First-principles data

When KNa3Hf2O6 in P63/mcm, no. 193 is calculated with DFT-HSE06, the theoretical energy gap is 5.3 eV.

We ran DFT-PBEsol on Co8Ge in I4/mmm, no. 139 and found that its theoretical energy gap is 0.0 eV.

We ran DFT-HSE06 on Ga2Ge2O7 in C2/c, no. 15 and found that its theoretical energy gap is 4.7 eV.

We ran HSE06+D3 on ZrS2 (zirconium disulfide) in P-3m1, no. 164 and found that its theoretical energy gap is 1.4 eV. Experimentally, ZrS2 (P-3m1) has a band gap of 1.68 eV (1T octahedral layered).

When Ca2Nb2O7 (calcium pyroniobate) in P-31m, no. 162 is calculated with G0W0 with spin-orbit coupling, the theoretical energy gap is 7.3 eV. As measured, Ca2Nb2O7 (phase not stated) has a band gap of 4.3 eV (powder).

When chalcopyrite copper aluminum disulfide is calculated with DD-RSH-CAM with spin-orbit coupling, the theoretical energy gap is 4.0 eV. Experimentally, CuAlS2 (I-42d) has a band gap of 3.49 eV (chalcopyrite).

When Li5ReN4 in Pmmn, no. 59 is calculated with r2SCANh, the theoretical energy gap is 4.0 eV.

When Ga2SiO5 in Pnnm, no. 58 is calculated with DFT-HSE06, the theoretical energy gap is 5.4 eV.

We ran HSEsol on Mg2GaSbO6 in R3, no. 146 and found that its theoretical energy gap is 5.2 eV.

We ran DFT-HSE06 on 9R-barium manganite and found that its theoretical energy gap is 3.6 eV.

When Te2Se in P63mc, no. 186 is calculated with DFT-HSE06, the theoretical energy gap is 0.6 eV.

We ran DFT-HSE06 on NaYMgWO6 in P21, no. 4 and found that its theoretical energy gap is 5.1 eV.